First-principles data

chalcopyrite NaPN2, -1.6% equibiaxial strain in (001) / GLLB-SC (remark: doubtful) / reciprocal of the direction-averaged inverse hole effective mass: 2.572 m0
Cu3NF3 [Pm-3m, cubic] / DFT-PBEsol / mass per unit volume: 6.072 g/cm3 / mean nearest-neighbor separation: 2.076 angstrom / lattice parameter a: 4.151 angstrom / average Cu-site bond length (6 nearest neighbors): 2.076 angstrom
TiGeO4 [Cmmm], +2% biaxial strain in the (100) plane / DFT-PBE / E_strained − E_unstrained: 12.58 meV per atom / average in-plane stress (tensile positive): 9.770 GPa
geikielite (MgTiO3) [R-3] / DFT-PBEsol (remark: doubtful) / conduction-band effective mass: 3.35 m0
FeNi [Pmm2, orthorhombic] / DFT-PBEsol / net magnetic moment μ: 1.59 μB per atom [experimental value: Fe0.5Ni0.5 (alloy, Fm-3m): saturation moment per atom 1.69 μB (experimental value quoted from Swartzendruber et al.)]
Ni4EuGe2 [P42/mnm, tetragonal] / PBE+U / lattice parameter a: 7.436 angstrom / c-axis length: 3.746 angstrom
SnTiS4 [P3m1, trigonal], uniaxial strain ∥ [11-20]: -2.25%, transverse dimensions constant / PBE+D3(BJ) (remark: doubtful: the gap is so narrow that the bands may be inverted) / reciprocal of the direction-averaged inverse hole effective mass: 0.209 m0
ordered Hf0.5Ti0.5NbO4 [Cmm2, orthorhombic], +3% equibiaxial strain in (010) / DFT (LDA) / largest single-site spin moment (m_max): 0.318 μB
WC [P63/mmc, hexagonal], pressurized to 10 GPa / DFT-PBEsol / near-Fermi-level density of states (DOS, window half-width ≈ 0.2 eV): 0.269 states/eV per atom
Ni3Pt3Fe2 [P-4m2, tetragonal] / MACE-MPA-0 (machine-learned potential) / heat of formation: -0.19 eV per atom
VS2 [P-3m1], +3.6% biaxial strain in the (0001) plane / PBE+D3(BJ) / N(E_F): 1.014 states/eV per atom / Fermi velocity averaged over the Fermi surface: 2.536 10⁵ m/s / E_strained − E_unstrained: 25.82 meV per atom / average in-plane stress (tensile positive): 6.580 GPa
Cd7S5Se2 [I-4m2, tetragonal], under +3.38% shear between [001] and [110] / DFT-PBEsol / reciprocal of the direction-averaged inverse hole effective mass: 0.266 m0 / E_strained − E_unstrained: 2.257 meV per atom / stress in shear: 0.828 GPa
NiCoSi2 [Pmn21, orthorhombic] / DFT-PBE / near-Fermi-level density of states (DOS, window half-width ≈ 0.2 eV): 0.324 states/eV per atom
fluorite-type Al2Cu [Fm-3m], started as Fm-3m / MACE-MPA-0 (machine-learned potential) / heat of formation: -0.18 eV per atom [experimental value: Al2Cu (I4/mcm): formation enthalpy -9.75 kcal/mol (298 K)]
GaIn2As3 [P3m1, trigonal] / DFT (LDA) / heat of formation: -0.22 eV per atom
BaAl2TiO6 [R32] / SevenNet-l3i5 (machine-learned potential) / lowest zone-centre optic mode frequency (negative when imaginary): -306.1 cm^-1